[r²SCAN] NaCl-type potassium hydride: total magnetic moment per atom = 0.00 μ_B/atom
[r²SCAN] Ba9H4F14 in I4mm: ΔEf = -3.39 eV per atom
[r²SCAN] ReGa₃ in Cmmm, no. 65: ΔEf = 0.02 eV per atom
[r2SCAN+rVV10] Rb₄ZnSb₂ in R3̄m, no. 166: mean atomic volume = 46.4 Å3/atom
[r²SCAN] zirconium silicon sulfide in P4/nmm, no. 129: unscreened plasma frequency ωp from the r²SCAN functional = 2.52 eV, r2SCAN resistivity of a square wire of width 8 nm at room temperature = 60.2 μΩ cm, phonon contribution to the resistivity at 77 K (Ziman formula, r2SCAN meta-GGA) = 1.42 μΩ cm, phonon-limited (1/ρ)(dρ/dT) at room temperature from r2SCAN = 0.42 % per K, τ_Drude (300 K, r2SCAN) = 39.8 fs, resistivity anisotropy ρ_max/ρ_min = 7.42 [experiment: plasma energy 3.17 eV (in the basal plane, 295 K, polarised reflectivity)]
[r²SCAN] Lu2(CN2)3 in R32: ion-clamped dielectric constant = 3.65, min ω_opt(Γ) = 64 cm⁻¹, frequency of the highest optical mode at the Γ point (LO–TO splitting included) = 2267 cm⁻¹, average frequency ω_avg of the polar lattice vibrations = 157 cm⁻¹
[r²SCAN] copper(II) fluoride in P2₁/c, no. 14: largest local moment = 0.76 Bohr magnetons, net magnetization = 0.00 T, energy by which FM order is favored over the best competing order = -14 meV per magnetic atom [experiment: CuF2 (monoclinic distorted rutile, P21/c): ordered moment 0.75 μB (for Cu, neutron powder diffraction)]
[GW (G0W0@r2SCAN)] SrMg₂N₂ in P6₃/mmc, no. 194, start: r²SCAN: computed bandgap = 2.98 eV